First-principles data

compound & symmetry & theory & volume per atom [Å³/atom] & measured \\
\hline
Nb2O5 & Ama2 & HSE06 & 23 & Nb2O5 (C2/c): volume = 11.91 Å³/atom (diffraction) \\
Ca4NAsTe & Cmcm & PET-OMAD-S (machine-learned potential) & 24 & - \\
Ag$_{2}$Cu$_{3}$Al$_{2}$ & C2/m, no. 12 & HSE06 & 14 & - \\
LaPdGa$_{2}$Si & I4mm, no. 107 & HSE06 & 19 & - \\